rubidium lithium copper oxide (RbLi2CuO2) (I4mm); MACE-MPA-0 (machine-learned potential) (remark: doubtful: it relaxed to a cell whose proportions differ from the given one's by over 8%); volume: 14 A^3/atom
barium strontium zirconium oxide (BaSr2Zr3O9) (P4/mmm); rigid-ion Morse (force field); bulk modulus K: 181 GPa
As4Se3S3, freestanding sheet, ε = +4% along the shortest lattice translation, zero transverse strain; MACE-MPA-0 (machine-learned potential); E(ε) − E(0): 2.632 meV per atom; uniaxial stress as force per unit width (positive for tension): 0.391 N/m
CdTe (cadmium(II) telluride); r2SCAN; G_VRH: 14.06 GPa; Hill-averaged Young's modulus: 37.79 GPa; c11: 51.56 GPa; c12: 34.53 GPa; c44: 19.69 GPa [experiment: shear modulus 14.2 GPa, Young's modulus 38.1 GPa (literature aggregate value), C11 53.5 GPa (cubic), C12 36.81 GPa (zincblende, 298 K), C44 20.18 GPa (single crystal, 300 K)]
scandium zirconium silicide (ScZr3Si4) (Imm2), biaxially strained by +3% in the (001) plane; PBE; lattice constant a: 3.915 Å; b-axis length: 7.726 Å; c-axis lattice parameter: 9.834 Å; crystallographic density D_x: 4.811 g cm⁻³; average nearest-neighbor distance: 2.620 Å; shortest bond length from Sc to its first coordination sphere: 2.728 Å
GeGa2Te4 (R-3m), -1.5% uniaxial strain along [0001]; rev-vdW-DF2; volume: 27 A^3/atom
SnPt3SSe7 (Pm); r²SCAN+D3(BJ)-ATM (remark: doubtful: it relaxed to a cell whose proportions differ from the given one's by over 8%); formation energy: -0.5 eV atom⁻¹
rock salt beryllia; MACE-MPA-0 (machine-learned potential); volume: 6 A^3/atom [experiment: BeO (P63mc): volume 6.90 Å³/atom (diffraction)]